[N12] rhombohedral SnGe3Se2Te2 [No. 160], -2.25% uniaxial strain along [1-100]: computed bandgap energy = 0.15 eV
[GGA-PBEsol] SmMn2Sn2 [I4/mmm], on the lattice of SmMn2Ge2: computed bandgap energy = 0.00 eV
[vdW-DF-cx] monoclinic C4HN5 [No. 14], +2.4% biaxial strain in the (010) plane, other dimensions held: computed bandgap energy = 4.14 eV
[HSE06] tetragonal Zr2CuAl [No. 123]: computed bandgap energy = 0.00 eV
[r²SCAN] orthorhombic TiTaNi2Al4 [No. 25]: computed bandgap energy = 0.00 eV
[mBJ] SrCaO4 [C2]: computed bandgap energy = 5.20 eV
[GGA-PBEsol] tetragonal Co4Rh5Zn [No. 123]: computed bandgap energy = 0.00 eV
[TASK] orthorhombic CsKHgPb [No. 40]: computed bandgap energy = 1.03 eV
[HSE06] monoclinic TiNbSi4 [No. 12], +3% biaxial strain in the (001) plane: computed bandgap energy = 0.00 eV
[r²SCAN] tetragonal Mn3P [No. 82]: computed bandgap energy = 0.00 eV [experimental value: band gap 0 eV (a metal, no gap)]
[GGA-PBEsol] Heusler TiNi2Ga: computed bandgap energy = 0.00 eV
[B3PW91] monoclinic SnBi4S7 [No. 8], -1.5% uniaxial strain along [100]: computed bandgap energy = 1.33 eV
[HSE06+D3(BJ)] TiPtTe4 [P2/m]: computed bandgap energy = 0.00 eV
[AM05] cubic LaZn5 [No. 216]: computed bandgap energy = 0.00 eV
[HSE06] In4Al3N6Sb [R3m]: computed bandgap energy = 0.00 eV
[B3PW91] Hg3S2Se [P63mc], at 2 GPa: computed bandgap energy = 0.29 eV
[LDA] monoclinic In5GaN5As [No. 8], +2% biaxial strain in the (001) plane: computed bandgap energy = 0.00 eV
[HSE06+D3(BJ)] monoclinic C7H5F2NO [No. 4], at 2 GPa: computed bandgap energy = 4.59 eV
[r²SCAN] Ru6CoNi3 [P4mm], on the lattice of Fe6CoNi3: computed bandgap energy = 0.00 eV
[r2SCAN+D3(BJ)] C4H6N6O3 [C2/c], -1.2% biaxial strain in the (001) plane: computed bandgap energy = 2.34 eV
[HSE06] orthorhombic La3TaSe7 [No. 63]: computed bandgap energy = 1.39 eV
[HSE06] rhombohedral TiNb5B3 [No. 146], on the lattice of TiNb5C3: computed bandgap energy = 0.00 eV
[HSE06] orthorhombic InWN3 [No. 26]: computed bandgap energy = 1.73 eV
[GGA-PBEsol] hexagonal Pd3Ni13 [No. 187]: computed bandgap energy = 0.00 eV